DFT results

Sc2SiGeO7 [Cm] by rigid-ion Morse (force field) -> Hill-averaged shear modulus GH 70.40 GPa, Hill Young's modulus EH 184.4 GPa, highest zone-center phonon frequency of the computed cell 1041 cm^-1, Poisson's ratio (Voigt–Reuss–Hill average) 0.310, isotropic aggregate VP 8.235 km/s, speed of sound (shear waves, polycrystal) 4.324 km/s
ordered La3As1.5P0.5 [Cm], +1% uniaxial strain parallel to [100] by DFT (r2SCAN) -> density of states within about 0.2 eV of the Fermi energy 0.740 states/eV per atom
ordered CuAl0.5Ga1.5O4 [R-3m] by MACE-MPA-0 (machine-learned potential) -> min. optical phonon freq. at Γ (imag. as negative) 112.9 cm^-1
Mg4CdO5 [I4/m] by DD-RSH-CAM -> calculated lowest direct band-gap energy E_dir 6.305 eV
rock salt gallium monotelluride, (001) plane strained biaxially by +2.25%, remaining dimensions unchanged by DFT (r2SCAN) -> calculated Eg 0.0 eV [experimental value: unstrained GaTe (C2/m): band gap = 1.69 eV]
Sn2Bi2Te4S [Cm] by DFT (r2SCAN) -> highest zone-center phonon frequency of the computed cell 203.2 cm^-1
FrRuF6 [R-3] by hybrid DFT (HSE06) -> calculated Eg 3.8 eV
RbScGeCl6 [P312], -1.5% biaxial strain in the (10-10) plane by hybrid DFT (HSE06) -> min. optical phonon freq. at Γ (imag. as negative) 16.23 cm^-1
YTi2TaO8 [I-4m2] by DFT-LDA -> direction-averaged hole mass mh (harmonic mean) 4.208 m0
SrSeF6 [C2/m] by SG4 (remark: doubtful: it includes the strain energy of another functional's geometry) -> formation energy per atom -2.5 eV/atom
LaLiAuAg [R3m] by DFT (r2SCAN) -> phonon contribution to the basal-plane electrical resistivity at room temperature 106.1 μΩ-cm, c-axis resistivity due to electron-phonon scattering at room temperature 171.9 μΩ-cm, λ 0.997, conduction-electron mean free path at room temperature 1.785 nm
PdRuF6 [R-3], +1% (0001) biaxial strain by DFT (r2SCAN) -> max. atomic spin moment ms 1.403 μB, E(ε) − E(0) 0.387 meV per atom, average in-plane stress (σxx + σyy)/2 (tensile > 0) 0.433 GPa
ordered Zn0.75Cd0.25O [Pmmm] by DFT (r2SCAN) -> calculated Eg 0.6 eV [experimental value: Zn0.75Cd0.25O (alloy, P63mc): band gap = 2.46 eV (film, near-band-edge luminescence)]
Ag3SeF [R3], in the unit cell of Ag3SF by DFT (r2SCAN) (remark: doubtful) -> static εr 12
RbBrF2 [R-3m] by DFT (r2SCAN) -> formation energy per atom -1.9 eV/atom
ordered Ge0.2Si0.8 [I-4m2] by DFT-LDA (remark: without LO-TO splitting) -> highest Γ-point phonon frequency 504 cm^-1
SrNiMn2 [R3m] by hybrid DFT (HSE06) (remark: not the ground state) -> calculated Eg 0.0 eV
Be2Zn3S3Se2 [R3m] by DFT (r2SCAN) (remark: doubtful) -> lattice contribution to the c-axis thermal conductivity at room temperature 11.32 W/m·K
InZn [C2/m] by DFT-LDA -> volume 19 Å3/atom
K2PbHfTe4 [P2/m], at 0.5 GPa by hybrid DFT (HSE06) -> distance from Hf to its farthest first-shell neighbor 2.959 angstrom, ΔV/V0 -1.685 %
La2PtCu [Amm2], -1.2% (100) biaxial strain by MACE-MPA-0 (machine-learned potential) -> min. optical phonon freq. at Γ (imag. as negative) 64.43 cm^-1
Ga2AlN3 [I-4m2] by SevenNet-0 (machine-learned potential) -> volume 11 Å3/atom
NbIrTiAl [F-43m] by r2SCAN+SOC (remark: not the ground state) -> magnetic moment per atom 0.7 Bohr magnetons per atom
MgGa5O8 [F-43m] by MACE-MPA-0 (machine-learned potential) -> bulk modulus 141 GPa
TiGeAs [P4/nmm] by MS0 -> formation energy per atom -0.6 eV/atom
Na3LuCl6 [R3] by hybrid DFT (HSE06) -> calculated Eg 6.8 eV
ordered CdSn0.5Si0.5P2 [I-4], -2.4% (110) biaxial strain by DFT (r2SCAN) -> cell parameter along the c axis 10.79 angstrom, theoretical density 4.542 g cm⁻³, average distance from each atom to its closest neighbor 2.344 angstrom, smallest first-neighbour distance of tin 2.488 angstrom, distance from Sn to its farthest first-shell neighbor 2.506 angstrom, out-of-plane strain normal to (110) 1.933 %
ZnAl2TiO6 [R3] by LDA+U -> θD from elastic constants 755.2 K
Ge2Si3C2 [R3m], at 6 GPa by DFT (r2SCAN) -> min. optical phonon freq. at Γ (imag. as negative) 51.74 cm^-1
Hf2ZrCN2 [I4mm] by DFT (PBEsol) -> volume 12 Å3/atom
Er2O2S (erbium oxysulphide) [P-3m1] by HISS -> max. atomic spin moment ms 2.970 μB
ordered Sr1.5Ca0.5SnO4 [Pm] by rigid-ion Morse (force field) -> bulk modulus 107 GPa